First-principles data

Within DFT-r2SCAN, NpRh$_2$Ge$_2$ (I4/mmm) is found to have a net moment of 0.88 μB per atom.
As measured, BaHgSe2 (Pmc21) has a band gap of 1.56 eV (optical diffuse reflectance spectroscopy). BaHgSe$_2$ (Pmc2$_1$) was studied in DFT-HSE06, where its computed widest gap near the Fermi level equals 1.616 eV and its computed gap between filled and empty levels equals 1.616 eV.
Within DFT-PBEsol, Ta$_6$NbCo$_6$ (R$\bar{3}$m) is found to have a lattice constant a of 4.901 Å, a lattice constant c of 25.96 Å, a density of 14.13 g/cm³, a mean distance to the nearest neighbour of 2.528 Å and a shortest distance between two atoms of 2.397 Å.
A V$_{\mathrm{N}}^{0}$ center (next to 3 Ga and 1 Y) in YGa$_6$AlN$_8$ (P$\bar{4}$2m) (periodic cell with 32 atoms) was studied in DFT-r2SCAN, where its mean outward shift of the defect site's first shell of neighbours equals -0.055 Å and its largest shift of a host atom equals 0.245 Å.
An As$_{\mathrm{N}}$ center (next to 3 Mo and 3 V) in V$_3$Mo$_5$N$_8$ (P$\bar{3}$m1) (sublattice concentration 1/16) was studied in vdW-DF-cx (remark: doubtful: it includes the strain energy of another functional's geometry), where its substitution energy equals 4.26 eV.
Within r2SCAN+D3(BJ), the (110) face of RuCs₂Cl₆ (No. 225) (t_film = 7.2 Å) is found to have a net moment of 0.22 μB per atom.
Within DFT-PBEsol, a N$_{\mathrm{i}}^{0}$ center in TaNb$_2$Ir (P4$_2$/mmc) (32-atom supercell, elemental reference states) (remark: doubtful: the cell's symmetry or starting geometry may have kept it from a lower structure) is found to have a defect formation energy of 0.21 eV.
Within DFT-r2SCAN, Co substituting for Ni (12-fold site) in CeNi9Si2 (I41/amd) (1 in 18) is found to have a substitution energy of 0.48 eV.
A V$_{\mathrm{Au}}^{0}$ center (site 3 of 3) in Ba$_2$Au$_4$Ga$_3$Sn (P$\bar{4}$m2) (30-atom supercell, elemental reference states) was studied in MACE-MPA-0 (machine-learned potential), where its defect formation energy equals 1.42 eV.
Within DFT-r2SCAN, a Fe$_{\mathrm{Ti}}^{0}$ center (site 3 of 3) in ordered Zr$_{0.25}$Ti$_{0.75}$Fe (P4/mmm) (periodic cell with 32 atoms) is found to have a density of states within about 0.4 eV of the Fermi level of 0.703 states/eV per atom, a spin polarisation near the Fermi level of -19.17 %, a net spin moment of the cell of 11.78 μB and a largest spin moment on one atom of 2.831 μB.
the Sr$_2$Cu$_2$Zn (100) surface (Immm) (6.3 Å slab) was studied in DFT-HSE06 (remark: doubtful: it includes the strain energy of another functional's geometry), where its surface energy equals 0.65 J/m².
Within DFT-r2SCAN, Sc$_3$Co$_2$RhPt$_6$ (C2/m) is found to have a volume of 15.2 Å³ per atom.
A sheet of YHBrI (R3m) (3 ML) was studied in r2SCAN+D3(BJ), where its computed band gap equals 3.38 eV.
the HP-LaPdSn (10$\bar{1}$0) surface (19.7 Å slab) was studied in rev-vdW-DF2, where its density of states within about 0.2 eV of the Fermi level equals 0.462 states/eV per atom.
Within vdW-DF3-opt2, Hf6Zr2N (Fm-3m) is found to have a density of states within about 0.2 eV of the Fermi level of 1.086 states/eV per atom.
Within SevenNet-l3i5 (machine-learned potential), the Ti$_5$TaN$_6$ (010) surface (C2/m) (9.0 Å slab) is found to have a surface energy of 2.40 J/m².